DFT results

wurtzite gallium(III) nitride (P63mc)
functional: DFT (PBEsol)
calculated lowest direct bandgap: 1.891 eV
experimental value: band gap 3.4 eV (bulk)

CaIn4Zn2 (I4/mmm)
functional: r2SCAN+SOC
electronic DOS in a window of about ±0.2 eV centered on the Fermi energy: 0.281 states/eV per atom

RbAgAlF6 (C2)
functional: hybrid DFT (HSE06)
calculated Eg: 0.0 eV

CuHg2AlSe4 (I-4)
functional: B1WC
calculated Eg: 0.7 eV

CaZnSi (P63/mmc)
functional: HISS
remark: without LO-TO splitting
highest optical phonon frequency at Γ: 332 cm-1

Rh2CuAl (P4/mmm)
functional: optB88-vdW
electronic DOS in a window of about ±0.2 eV centered on the Fermi energy: 0.982 states/eV per atom
Fermi-surface average of vF: 2.864 10⁵ m/s

GdVO4 (I41/amd)
functional: SevenNet-l3i5 (machine-learned potential)
remark: without LO-TO splitting
highest optical phonon frequency at Γ: 849 cm-1
experimental value: highest zone-centre phonon 884 cm⁻¹ (Raman)

Sc3Pd2Cu (P4/mmm)
functional: DFT (LDA)
ΔEf: -0.7 eV atom⁻¹